First-principles data

compound	symmetry	system	measured	functional	remark	result
ordered CdSe0.5Te0.5	R3m	neutral Te-site vacancy, pure-element reservoirs, 28-atom supercell	-	PBEsol	-	ΔEf 1.98 eV
(110) CsCl-type RuHf surface	-	9.1 Å slab	-	PBEsol	-	average distance from each atom to its closest neighbor 2.703 Å; z_max − z_min of the slab's atomic positions 6.793 Å; separation of the closest pair of atoms 2.639 Å
(11-20) Ni2Pd surface	P-3m1	4.0 Å slab	-	PET-OMat-S (machine-learned potential)	-	surface energy γ 1.86 J m⁻²
SrCdGeTe4	P-42m	(100) surface, 21.0 Å film	-	PBEsol+D3	-	VBM depth below vacuum 5.39 eV
3R-MoSSe	R3m	sheet, 2 layers	-	MACE-MPA-0+D3(BJ) (machine-learned potential)	-	cleavage energy 0.58 J m⁻²
GeSi2N4	Cc	-	-	GFN1-xTB (tight binding)	-	mean atomic volume 10.9 Å³/atom
(11-20) AlBN2 surface	P3m1	5.7 Å slab	-	vdW-DF	doubtful: it includes the strain energy of another functional's geometry	surface energy γ 0.88 J m⁻²
Ga2Ca	-	(10-10)-oriented film, approximately 8 Å thick, with Sn on the outermost Ga sites	-	LDA	-	work function φ 4.82 eV
(11-20) ordered Si0.5Ge0.5 surface	R-3m	d_slab = 3.9 Å, hydrogen termination	-	PBEsol	-	nucleus-to-nucleus film thickness excluding hydrogen atoms 1.962 Å; minimum interatomic distance excluding H atoms 2.344 Å
(100) In2PBr surface	Pmn21	6.2 Å slab	-	HSE06@PBE	-	electron affinity (EA) 4.29 eV
β-Si3N4	P63/m	(0001) surface, 7.3 Å film	-	PBE+D3(BJ)	-	VBM depth below vacuum 5.77 eV
Nb4C3	Fmmm	-	-	LDA	-	lattice parameter along the a axis 6.223 Å; length of lattice vector b 6.222 Å; unit-cell edge length c 8.823 Å; density 7.926 g/cm³; average distance from each atom to its closest neighbor 2.152 Å; avg. distance from C to its 6 NNs 2.190 Å
(110) D03 Fe3Si surface	-	7.8 Å slab	-	PBEsol	-	DOS within ~0.2 eV of EF 0.880 states/eV per atom; electron spin polarization in an energy window around EF -30.75 %; largest on-site spin moment 2.570 Bohr magnetons
PdSbSe	P213	neutral Se-site vacancy, 24-atom supercell	-	r2SCAN	-	DOS within ~0.4 eV of EF 0.394 states/eV per atom
4H-SiC	-	P at the C position (site 2 of 2), 1 out of 16	undoped SiC (4H polytype, P63mc): band gap = 3.26 eV	PBE	-	calculated widest band gap in the vicinity of the Fermi level 0.971 eV; calculated energy gap between occupied and unoccupied states 0.000 eV
Al2BP3	Pm	-	-	PBE	-	mean atomic volume 17.6 Å³/atom
AlN	-	neutral Al-site vacancy, 36-atom supercell	-	r2SCAN+D3(BJ)	doubtful	net spin magnetisation per cell 3 Bohr magnetons
wolframite-type MnMoO4	P2/c	W substituting for Mo, 1 in 4	-	PBEsol+U	-	calculated energy gap between occupied and unoccupied states 0.907 eV
Ba5SrPbSnO2	P4/mmm	-	-	SevenNet-0+D3(BJ) (machine-learned potential)	-	B0 43 GPa
WTaTiN3	P3m1	O at the N position (next to 3 Ta and 3 W), 1 out of 12	-	r2SCAN	-	DOS within ~0.4 eV of EF 0.235 states/eV per atom
CaAg	Cmcm	(001) surface, 4.6 Å film	-	r2SCAN	-	average distance from each atom to its closest neighbor 2.915 Å; z_max − z_min of the slab's atomic positions 2.291 Å; separation of the closest pair of atoms 2.779 Å
CdHgZn2S4	Cm	(010) surface, 3.9 Å film	-	PBE	-	VBM depth below vacuum 6.01 eV
In3Se2S	Cm	-	-	optB88-vdW	doubtful: it includes the strain energy of another functional's geometry	E_f -0.58 eV atom⁻¹
BiSbSe2Te	-	freestanding sheet	-	HSE03	-	calculated widest band gap in the vicinity of the Fermi level 1.189 eV; calculated energy gap between occupied and unoccupied states 1.189 eV
(001) S-phase Al2CuMg surface	-	3.5 Å slab	-	PBE	-	work function φ 3.93 eV
ordered In0.5Al1.5O3	R3	neutral Al-site vacancy (site 2 of 3), 40-atom supercell	-	r2SCAN	-	net spin magnetisation per cell 3 Bohr magnetons; largest on-site spin moment 0.526 Bohr magnetons
(010) SiGe2N4 surface	P21/m	7.6 Å slab	-	optB88-vdW	doubtful: it includes the strain energy of another functional's geometry	surface energy γ 2.42 J m⁻²
FeRu	-	(110)-oriented film, approximately 8 Å thick, with Os on the outermost Ru sites	-	PBE	-	work function φ 4.85 eV
Cd6S3TeSe2	P31m	(10-10) surface, 13.0 Å film	-	PBE	-	electron affinity (EA) 4.41 eV
Zn5MgO6	R3	Cu at the Zn position (site 3 of 3), 1 out of 10	-	PBE	-	net spin magnetisation per cell 0.998 Bohr magnetons; largest on-site spin moment 0.578 Bohr magnetons
Al4Co3Pt	P4/mmm	-	-	PBE	-	E_f -0.68 eV atom⁻¹
YNd	R-3m	-	-	MACE-MPA-0 (machine-learned potential)	not the ground state	mean atomic volume 33.8 Å³/atom